We ran DFT-PBEsol on Cd5Zn2STe6 (Cm, #8) and found that its mean atomic volume is 30.9 Å³/atom. We ran DFT-PBEsol on PtPdGeSi (P4mm, #99) and found that its mean atomic volume is 14.9 Å³/atom. When Ni2PtAl3 (P3m1, #156) (ε_biax = +1% in the (10-10) plane) is calculated with PET-MAD-S 1.6 (machine-learned potential), the mean atomic volume is 13.6 Å³/atom. We ran DFT (r2SCAN) on WCo4Ti5 (P4/mmm) (remark: doubtful: the cells may be in different spin or electronic states, so their differences needn't come from the stated change) and found that its mean atomic volume is 13.5 Å³/atom. We ran vdW-DF-C09 on TaV3O8 (R-3, #148) and found that its mean atomic volume is 9.4 Å³/atom. When C6H11NSe5 (P1, #1) (at a pressure of 4 GPa) is calculated with rVV10, the mean atomic volume is 10.9 Å³/atom. When UFe3B2 (P6/mmm, #191) (ε_biax = +4.5% in the (0001) plane) is calculated with PBEsol+SOC, the mean atomic volume is 10.9 Å³/atom. In experiments on unstrained UFe3B2 (P6/mmm), the volume is 11.04 Å³/atom (diffraction). We ran MACE-MPA-0+D3(BJ) (machine-learned potential) on C8H18N2O4 (C2/m) and found that its mean atomic volume is 8.5 Å³/atom. Measurements on C8H18N2O4 (C2/m) find a volume of 8.38 Å³/atom (298 K, diffraction).